Simulation summary

Eu₂Cu₄GeSi₃ (space group P4mm) / PBE+U / net spin moment: 0.00 μ_B/atom
Au₂GeO₂ (space group C2/c) / PBE / hole conductivity effective mass (directional harmonic mean): 0.433 mₑ
InGaS3 (space group C2/m), +1% biaxial strain in the (001) plane, other dimensions held / PBEsol / computed direct band gap: 0.631 eV; vs observed: unstrained InGaS3 (P61): band gap 2.73 eV (imaging spectroscopic ellipsometry)
WMoN2 (space group Pmc21), +1.5% biaxial strain in the (100) plane / PBEsol / V/N: 10.1 Å^3/atom
intermetallic AuInSn₂ (space group P3̄m1) / PBE / bulk modulus B: 39 GPa
barium iron niobium oxide Ba₂FeNbO₆ (space group P4/mmm), under an applied pressure of 7.5 GPa / r2SCAN / V/N: 12.9 Å^3/atom
cadmium zinc sulfide CdZnS₂ (space group P4̄m2), biaxial ε_∥ = +1%, (110) plane / PBE+D3 / strain energy per atom: 0.827 meV per atom / average in-plane normal stress (+ tensile, − compressive): 0.647 GPa
MgZnNF (space group P6̄m2), biaxial ε_∥ = -3%, (0001) plane / SevenNet-0 (machine-learned potential) / V/N: 12.1 Å^3/atom
magnesium scandium carbide MgSc₂C₂ (space group P6̄m2), biaxial ε_∥ = +0.5%, (0001) plane / MACE-MPA-0 (machine-learned potential) / V/N: 15.2 Å^3/atom
chromium antimonide CrSb₂ (space group Pnnm), with the lattice vectors of NiSb₂ / PBEsol / mean distance to the closest neighbouring atom: 2.508 Å / avg. NN distance at the Cr site (6 neighbors): 2.557 Å
rhombohedral perovskite KNbO₃ / WC / electron effective mass: 0.56 mₑ
hafnium tungsten oxide HfWO₅ (space group Pc), +3% [010]/[100] shear strain / PBE / mean distance to the closest neighbouring atom: 1.891 Å / shortest W–neighbor distance in the first coordination shell: 1.790 Å / largest W–ligand distance in the first coordination shell: 2.109 Å